Computed values

At the GGA-PBEsol level, the (11-20) facet of rhombohedral ordered Ge₀.₂₅Si₀.₇₅ [R3m, No. 160] (slab thickness 9.7 Å, H-passivated) shows an IP of 4.58 eV. According to HSE06@PBE, the (110) facet of indium(III) phosphide (d_slab = 10.4 Å) has an IP of 5.57 eV. In experiments on it, the ionisation energy is 5.85 eV ((110) face, photoemission). According to GGA-PBE, the (0001) facet of hexagonal Rb₃Bi [P6₃/mmc, No. 194] (d_slab = 17.4 Å) has an IP of 2.18 eV. At the PBE+D3(BJ) level, a sheet of InGaSe2 [P3m1] (1 layer) (remark: doubtful) shows an IP of 5.84 eV. According to PBE+D3(BJ), a sheet of InGaSeTe [R3m] (1 layer) (remark: doubtful) has an IP of 5.87 eV. According to r2SCAN+rVV10, a sheet of BiSbSeTe2 has an IP of 5.32 eV. According to HSE06@PBE, the (010) facet of orthorhombic ordered Si₀.₅Ge₀.₅O₂ [Cmmm, No. 65] (d_slab = 12.4 Å) has an IP of 9.16 eV. At the DFT-LDA level, a freestanding sheet of TiPBr (remark: doubtful) shows an IP of 5.54 eV. At the DFT-LDA level, the (11-20) surface of MgCd2ZnO4 [P3m1] (8.5 Å film) shows an IP of 5.72 eV. According to r2SCAN+D3(BJ), a sheet of Mo4Se7S [R3m] (1 layer) (remark: doubtful) has an IP of 5.53 eV. According to HSE06@PBE, the (010) facet of monoclinic YIn₂GaN₄ [Cm, No. 8] (d_slab = 8.9 Å) has an IP of 5.13 eV. According to GGA-PBE, the (001) facet of monoclinic silicon [C2/m, No. 12] (slab thickness 11.1 Å, H-passivated) has an IP of 5.00 eV. According to GGA-PBE, the (11-20) facet of rhombohedral ordered Si₀.₅Ge₀.₂₅Sn₀.₂₅ [R3m, No. 160] (slab thickness 10.2 Å, H-passivated) has an IP of 4.48 eV. According to GGA-PBEsol, the (100) facet of orthorhombic Ga₂BAsSb₂ [Imm2, No. 44] (d_slab = 7.9 Å) has an IP of 4.44 eV. According to PW91, the (11-20) surface of BaCaF4 [R-3m] (6.2 Å film) has an IP of 6.30 eV. At the PBE+D3(BJ) level, a freestanding sheet of monoclinic Sb₃GaSe₂Te₄ [Cm, No. 8] (2 ML) (remark: doubtful) shows an IP of 4.60 eV. At the r²SCAN level, the (001) facet of tetragonal Ag₄WO₄ [I4/mmm, No. 139] (d_slab = 9.7 Å) shows an IP of 5.42 eV. According to GGA-PBE, the (110) facet of orthorhombic Cs₂SnBr₂I₄ [Imm2, No. 44] (d_slab = 6.9 Å) has an IP of 5.81 eV. At the r2SCAN+D3(BJ)-ATM level, a freestanding sheet of monoclinic In₃TeSeS [Cm, No. 8] (3 ML) (remark: doubtful) shows an IP of 5.48 eV. According to r²SCAN, the (10-10) facet of trigonal potassium aluminum molybdate [P-3m1, No. 164] (d_slab = 9.7 Å) has an IP of 6.54 eV. At the HSE06@PBE level, a freestanding sheet of trigonal ordered Hf₀.₇₅Zr₀.₂₅SSe [P3m1, No. 156] (1 layer thick) shows an IP of 6.20 eV. At the HSE level, phosphorus replacing selenium (P_Se) (site 3 of 3) in a sheet of W₂MoS₃Se₃ (11.1% P doping) shows an IP of 5.85 eV. At the PW91 level, the (11-20) facet of delafossite copper indium oxide [R-3m, No. 166] (d_slab = 10.1 Å) shows an IP of 4.68 eV. According to GGA-PBE, the (11-20) facet of trigonal ordered Hg₀.₅Zn₀.₅S [P3m1, No. 156] (d_slab = 7.9 Å) has an IP of 5.90 eV. According to PW91, the (001) surface of HfOS [P213] (8.5 Å film) has an IP of 5.08 eV. According to r2SCAN+D3(BJ), the (110) facet of cubic sodium hydride [Fm-3m, No. 225] (d_slab = 8.5 Å) has an IP of 4.23 eV. According to GGA-PBE, scandium replacing chromium (Sc_Cr) in a sheet of GeCrTe₃ (1 out of 6) has an IP of 4.98 eV. According to r²SCAN, the (0001) surface of α-quartz GeO2 [P3221] (9.6 Å film) has an IP of 8.71 eV. According to PBE+D3(BJ), the (11-20) facet of PbSb2O6-type calcium metaantimonate (d_slab = 10.6 Å) has an IP of 6.93 eV. According to AM05, the (010) facet of monoclinic GeSiAs₂O [Cc, No. 9] (d_slab = 12.7 Å) has an IP of 5.09 eV. At the PW91 level, the (11-20) surface of PbSnSTe [R3m] (8.6 Å film) shows an IP of 4.53 eV. According to GGA-PBEsol, the (110) surface of SrCaPBr [P4/mmm] (9.2 Å film) has an IP of 3.33 eV.